GGA-PBEsol predicts that cubic francium thallium chloride FrTlCl3 (1 1 0) in Fm-3m (7.8 Å film) has an ionization energy of 6.39 eV. GGA-PBEsol gives tetragonal Cl2I2MgRb2 (1 0 0) in I4/mmm (12.7 Å film) an ionization energy of 5.39 eV. r2SCAN meta-GGA predicts that the (001) surface of SrCrO4 in I41/a (6.1 Å film) has an ionization energy of 7.28 eV. r2SCAN+rVV10 predicts that wurtzite lithium bromide (10-10) (3.6 Å film) has an ionization energy of 7.54 eV. GGA-PBEsol predicts that lead substituting for aluminum (Pb_Al) in a sheet of aluminium chloride (AlCl3) (1 in 8) has an ionization energy of 6.70 eV. In experiments on CeO2 (Fm-3m), the ionisation energy is 7.55 eV (film, (111) face, photoelectron spectroscopy). r2SCAN+SOC gives a (1 1 1) slab of ceria (cerium dioxide) (9.3 Å film) an ionization energy of 6.54 eV. DFT-LDA gives monoclinic calcium bismuth fluoride Ca2BiF (1 1 0) in P21/c (10.6 Å film) an ionization energy of 4.13 eV. r2SCAN meta-GGA gives monoclinic scandium gallium aluminum nitride Sc2Ga3AlN6 (1 0 0) in C2/m (9.1 Å film) an ionization energy of 4.36 eV. HSE06 hybrid DFT gives monoclinic Ga2Ge2O7 (0 1 0) in C2/m (8.5 Å film) an ionization energy of 9.07 eV. GGA-PBEsol predicts that a (0001) film of lanthanum bromide (LaBr3) (about 11 Å thick, with Cl for the outermost Br) has an ionization energy of 6.25 eV. HSEsol predicts that a (100) film of cesium silver bromide CsAgBr2 (about 10 Å thick, with Cu for the outermost Ag) has an ionization energy of 5.83 eV. HSE06 hybrid DFT predicts that the (010) surface of TlFeBr3 in Pnma (7.6 Å film) has an ionization energy of 6.11 eV. MS1 gives tetragonal magnesium beryllium selenide MgBeSe2 (1 1 0) in I-42d (8.0 Å film) an ionization energy of 6.29 eV. N12 gives monoclinic B2Ba2O6Sr (1 0 0) in C2/m (8.5 Å film) an ionization energy of 3.93 eV. r2SCAN meta-GGA predicts that orthorhombic As4Ga5N (1 0 0) in Imm2 (3.8 Å film) has an ionization energy of 5.78 eV. r2SCAN meta-GGA gives the (100) surface of MgZn4Se5 in I-4 (9.0 Å film) an ionization energy of 5.96 eV. r2SCAN meta-GGA predicts that the (100) surface of VHfTaO6 in P42nm (4.7 Å film) has an ionization energy of 4.99 eV. DFT-LDA gives the (010) surface of In4PAs3 in Cm (8.5 Å film) an ionization energy of 5.10 eV. GGA-PBEsol predicts that 2H-barium nickelate (11-20) in P63/mmc (11.2 Å film) has an ionization energy of 4.73 eV. r2SCAN+D3(BJ)-ATM predicts that a sheet of InSbSe3 in P3m1 (3 layers) (remark: doubtful) has an ionization energy of 4.50 eV. mBEEF predicts that rhombohedral sodium lanthanum chloride Na3LaCl6 (11-20) in R-3 (10.5 Å film) has an ionization energy of 7.39 eV. N12-SX gives tetragonal AsBaFMg (1 0 0) in P4/nmm (6.5 Å film) an ionization energy of 3.71 eV. HSE06 hybrid DFT predicts that triclinic cesium tin selenide CsSnSe3 (1 0 0) in P-1 (17.7 Å film) has an ionization energy of 5.73 eV. TASK gives the (110) surface of KAgC2 in P4/mmm (14.9 Å film) an ionization energy of 5.10 eV. r2SCAN meta-GGA predicts that trigonal indium aluminum antimonide In3AlSb4 (11-20) in P3m1 (4.5 Å film) has an ionization energy of 5.32 eV. HSE03 predicts that orthorhombic yttrium silver selenide YAgSe2 (0 0 1) in P212121 (6.8 Å film) has an ionization energy of 6.77 eV. MS0 gives the (010) surface of Ti2HgBr4 in C2/m (8.6 Å film) an ionization energy of 4.15 eV. r2SCAN meta-GGA predicts that a neutral Se vacancy in a sheet of WMoS3Se (36-atom cell) (remark: doubtful) has an ionization energy of 5.98 eV. WC gives orthorhombic AgBiF2S (1 0 0) in Cmcm (7.6 Å film) an ionization energy of 6.18 eV. HISS predicts that hexagonal H3LaO3 (0001) in P63/m (7.6 Å film) has an ionization energy of 7.26 eV. HSE06+D3(BJ) gives a sheet of rhombohedral Hf3SSe2Te3 in R3 (2 layers) an ionization energy of 5.02 eV. HISS+SOC gives a sheet of SiTe in Cmc21 (2 layers) an ionization energy of 5.06 eV.